First-principles data

optPBE-vdW run on MoTi5 (space group P-1), (001) face, 6.6 Å film finished: electron work function = 4.40 eV
HSE run on Ag2GeMgS4 (space group Pmn21), Sb replacing Ge (SbGe), 1 in 4 finished: energy of substitution = 1.68 eV
rMS-RPBEl run on CSi3 (space group P-1) finished: electronic DOS in a window of about ±0.4 eV centered on the Fermi energy = 0.196 states/eV per atom
GGA-PBEsol run on IrSn4 (space group P4/nbm) finished: volume per atom = 22.6 A^3/atom; vs measured: IrSn4 (I41/acd): volume 22.66 Å³/atom (diffraction)
HSE run on TlCl (space group Fm-3m) finished: ΔHf = -1.06 eV atom⁻¹; vs measured: TlCl (Pm-3m): formation enthalpy -204.1 kJ/mol (298 K)
AM05 run on Ba3SiO5 (space group I4/mcm) finished: theoretical largest Eg near the Fermi energy = 3.550 eV, theoretical energy gap between occupied and unoccupied states = 3.550 eV
GGA-PBEsol run on AgAuMn (space group I4mm), (110) face, 4.7 Å film finished: net magnetization = 1.44 μB per atom
r²SCAN run on Sc3Pd2NiSn3 (space group P31m), Sb substituting for Sn, 1 in 9 finished: electronic DOS in a window of about ±0.4 eV centered on the Fermi energy = 0.369 states/eV per atom
r²SCAN run on NbV5Mo2 (space group I4/mmm), neutral Nb-on-V antisite (next to 8 V), 32-atom cell finished: electronic DOS in a window of about ±0.4 eV centered on the Fermi energy = 1.257 states/eV per atom
r²SCAN run on NiV8 (space group I4/mmm) (remark: without LO-TO splitting) finished: highest Γ-point phonon frequency = 314 1/cm
OFR2 run on CrPd14Te (space group P4/mmm), neutral Pd vacancy defect (VPd) (site 1 of 5), 32-atom cell, from the pure elements (remark: doubtful: it includes the strain energy of another functional's geometry) finished: formation enthalpy = 1.52 eV
GGA-PBEsol run on AlMoO8Sr4 (space group Cmmm), neutral native Al interstitial (Al_i), 28-atom cell finished: electronic DOS in a window of about ±0.4 eV centered on the Fermi energy = 0.154 states/eV per atom, spin polarisation in the vicinity of the Fermi level = 97.38 %, total spin magnetic moment of the cell = 5 Bohr magnetons